{"compound": "V2In3", "space_group": "#12", "method": "HSE12", "theoretical band gap Eg [eV]": 0.0}
{"compound": "ordered AuBr1.5Cl0.5", "space_group": "#6", "system": "at 8 GPa", "method": "r2SCAN+rVV10", "theoretical band gap Eg [eV]": 0.0}
{"compound": "β-BeO", "system": "+2% biaxial strain in the (110) plane, other dimensions held", "observed": "unstrained BeO (wurtzite, P63mc): band gap = 10.6 eV", "method": "GW (G0W0@r2SCAN)", "theoretical band gap Eg [eV]": 9.9}
{"compound": "GaAlNP", "space_group": "R3m", "system": "at 2 GPa", "method": "HSE06", "theoretical band gap Eg [eV]": 0.0}
{"compound": "RuPSe", "space_group": "#14", "system": "+2.25% biaxial strain in the (001) plane", "method": "r2SCAN", "theoretical band gap Eg [eV]": 0.5}
{"compound": "Sr3In4O9", "space_group": "#146", "method": "TASK", "theoretical band gap Eg [eV]": 3.4}
{"compound": "TaWMo2", "space_group": "#65", "method": "HISS", "theoretical band gap Eg [eV]": 0.0}
{"compound": "Ba2CaPbTe4", "space_group": "#10", "method": "RS-DDH", "theoretical band gap Eg [eV]": 2.7}
{"compound": "ordered NaTaSe0.5S1.5", "space_group": "#156", "method": "r2SCAN+rVV10+SOC", "theoretical band gap Eg [eV]": 0.7}
{"compound": "Sr4O3F2", "space_group": "#12", "method": "LDA", "theoretical band gap Eg [eV]": 3.2}
{"compound": "BiCuSeO", "space_group": "#129", "system": "+0.75% biaxial strain in the (001) plane", "observed": "unstrained BiCuSeO (ZrSiCuAs type, P4/nmm): band gap = 0.8 eV (approximate)", "method": "r2SCAN0", "remark": "doubtful", "theoretical band gap Eg [eV]": 2.0}
{"compound": "BiSbSTeSe", "space_group": "#8", "system": "+2% biaxial strain in the (100) plane", "method": "HSE06+D3(BJ)", "theoretical band gap Eg [eV]": 0.6}
{"compound": "Mo3Ru4Al", "space_group": "Cmmm", "system": "on the lattice of Ta3Ru4Al", "method": "HSE06", "theoretical band gap Eg [eV]": 0.0}
{"compound": "LaSc2Br3At6", "space_group": "#8", "method": "BEEF-vdW", "theoretical band gap Eg [eV]": 0.9}
{"compound": "RbLaTl2Br6", "space_group": "#146", "method": "evGW@r2SCAN", "theoretical band gap Eg [eV]": 6.8}
{"compound": "cotunnite-type ZrO2", "space_group": "#62", "observed": "ZrO2 (phase not stated): band gap = 5.8 eV (gate oxide)", "method": "mTASK", "theoretical band gap Eg [eV]": 4.2}
{"compound": "Sr4N2ClI", "space_group": "R-3m", "system": "on the lattice of Ca4N2ClI", "method": "r2SCAN", "theoretical band gap Eg [eV]": 1.8}
{"compound": "C15 LaNi2", "space_group": "#227", "observed": "LaNi2 (phase not stated): band gap = 0 eV (a metal, no gap)", "method": "rVV10", "theoretical band gap Eg [eV]": 0.0}
{"compound": "MgBeSe2", "space_group": "I-42d", "method": "HSE06", "theoretical band gap Eg [eV]": 3.6}
{"compound": "NbVB8", "space_group": "#12", "system": "at 12 GPa", "method": "mTASK", "theoretical band gap Eg [eV]": 0.0}
{"compound": "BN", "space_group": "P-6m2", "system": "at 1.5 GPa", "observed": "BN (P-6m2) at ambient pressure: optical gap = 6.04 eV (deep-UV cryogenic micro-photoluminescence of the exciton)", "method": "HSE12", "theoretical band gap Eg [eV]": 6.1}
{"compound": "CsRb2Ir3Te6", "space_group": "#8", "method": "DD-r2SCANH", "theoretical band gap Eg [eV]": 1.5}
{"compound": "MoTe2", "space_group": "P-6m2", "observed": "MoTe2 (2H hexagonal, P63/mmc): band gap = 0.83 eV", "method": "CAM-B3LYP", "theoretical band gap Eg [eV]": 3.6}
{"compound": "NiGaSn", "space_group": "#216", "method": "HSE03", "theoretical band gap Eg [eV]": 0.0}
{"compound": "Mg6Tl2N", "space_group": "Fm-3m", "method": "PBEsol", "theoretical band gap Eg [eV]": 0.0}
{"compound": "cubic Rb2GeF6", "method": "HSE06@PBE", "theoretical band gap Eg [eV]": 8.7}
{"compound": "ordered In0.8Ga0.2P0.4Sb0.6", "space_group": "#160", "system": "+1% biaxial strain in the (0001) plane", "method": "HSE06", "theoretical band gap Eg [eV]": 0.0}
{"compound": "K4InI5", "space_group": "#87", "method": "WC", "theoretical band gap Eg [eV]": 2.7}
{"compound": "Y3ZnCu2", "space_group": "#123", "method": "LDA (VWN)", "theoretical band gap Eg [eV]": 0.0}
{"compound": "SrCa2As2", "space_group": "#164", "method": "r2SCANh", "theoretical band gap Eg [eV]": 2.4}
{"compound": "Sc3FeO", "space_group": "#221", "system": "-1.5% biaxial strain in the (111) plane", "method": "AM05", "theoretical band gap Eg [eV]": 0.0}
{"compound": "ordered Cd0.25Zn0.5Hg0.25Se0.25Te0.75", "space_group": "#8", "method": "LDA", "remark": "doubtful: the gap is so narrow that the bands may be crossed or inverted", "theoretical band gap Eg [eV]": 0.1}